Task: estimate the r2SCAN+rVV10 result for Ruddlesden-Popper Sr5Ti4O13 ((001) film at -0.5% biaxial strain, space group Ccce, the ideal Ruddlesden-Popper cell's axes a ≤ b) (remark: not checked against measurements).
Answer: lattice parameter a 3.873 Å, b lattice parameter 3.873 Å, unit-cell edge length c 36.016 Å, V/f.u. 270.17 Å³ and mean interoctahedral B–X–B bond angle 175.9 deg

Task: estimate the r2SCAN+rVV10 result for SrTiO<sub>3</sub> (perovskite, 8 f.u.) with 1 Zn-for-Ti and 2 Ta-for-Ti substitutions (most stable configuration found, fully relaxed, P1 symmetry, pseudocubic a ≤ b ≤ c) (remark: not checked against measurements; its symmetry isn't settled).
Answer: lattice parameter a 3.912 Å, b lattice parameter 3.912 Å, unit-cell edge length c 3.977 Å, V/f.u. 60.87 Å³ and mean interoctahedral B–X–B bond angle 171.2 deg

Task: estimate the DFT (LDA) result for wurtzite Al0.67Sc0.33N with Be on 2.08% of the cation sites and O on 2.08% of the anion sites (stress-free, one quasi-random Al31Sc16BeN47O cell) (remark: not checked against measurements).
Answer: lattice parameter a 3.244 Å and cell parameter c 4.906 Å

Q: What does hybrid DFT (HSE06) give for wurtzite-type AlN with yttrium substituted on 33.3% of the cation sites (σ = 0, single SQS configuration, Al<sub>32</sub>Y<sub>16</sub>N<sub>48</sub>) (remark: not checked against measurements)?
A: The lattice parameter a is 3.348 Å and the cell parameter c is 5.160 Å.

Task: estimate the r2SCAN+rVV10 result for anatase TiO2 with 1 Al for Ti and 1 Cl for O in 16 formula units (lowest arrangement found, stress-free, space group P1, the ideal anatase cell's axes a ≤ b) (remark: not checked against measurements).
Answer: lattice parameter a 3.757 Å, b lattice parameter 3.826 Å, unit-cell edge length c 9.517 Å, V/f.u. 34.20 Å³ and maximum deviation from 90° of the angles between lattice vectors 0.2 deg

Task: estimate the r2SCAN+rVV10 result for an anatase TiO<sub>2</sub> supercell of 8 formula units with 2 Ti replaced by La and 2 H added interstitially (lowest-energy configuration in the search, zero-stress geometry, symmetry P-1, a ≤ b along the parent anatase axes) (remark: not checked against measurements; the anatase cell is partly reconstructed).
Answer: lattice parameter a 3.729 Å, b lattice parameter 3.974 Å, unit-cell edge length c 10.916 Å, V/f.u. 39.64 Å³ and maximum deviation from 90° of the angles between lattice vectors 10.7 deg

Task: estimate the DFT (r2SCAN) result for wurtzite-type Ga<sub>0.75</sub>Sc<sub>0.25</sub>N with indium substituted on 16.7% of the cation sites (σ = 0, single SQS configuration, Ga<sub>28</sub>Sc<sub>12</sub>In<sub>8</sub>N<sub>48</sub>) (remark: not checked against measurements).
Answer: lattice parameter a 3.330 Å and cell parameter c 5.302 Å

Q: What does DFT (r2SCAN) give for beta-SnLi?
A: The lattice parameter a is 4.433 Å and the cell parameter along the c axis is 25.765 Å.
When SnLi (I41/amd) is measured, a = 4.387, c = 25.511 Å (experimental cell quoted from ICSD 107516).

Task: estimate the DFT-PBEsol result for AlB2-type lutetium diboride.
Answer: lattice parameter a 3.210 Å and cell parameter along the c axis 3.652 Å
When it is measured, a = 3.244 Å (AlB2 type).

Q: What does DFT (r2SCAN) give for zinc blende Zn0.67Mg0.33O with Sr on 8.33% of the cation sites (stress-free, one quasi-random Zn28Mg16Sr4O48 cell) (remark: not checked against measurements)?
A: The lattice parameter a is 4.626 Å.

Q: What does RPBE give for sudburyite (palladium antimonide) [P6<sub>3</sub>/mmc]?
A: The lattice parameter a is 4.176 Å and the cell parameter along the c axis is 5.740 Å.
As measured, it has a = 4.076 Å.

Task: estimate the r2SCAN+rVV10 result for the (11-20)-oriented 180° domain wall in Al<sub>0.792</sub>Sc<sub>0.208</sub>N with the wurtzite structure (armchair 180° wall, one random site decoration, 240 sites).
Answer: a-axis length of the single-domain crystal 3.198 Å and unit-cell edge c of a single domain 5.010 Å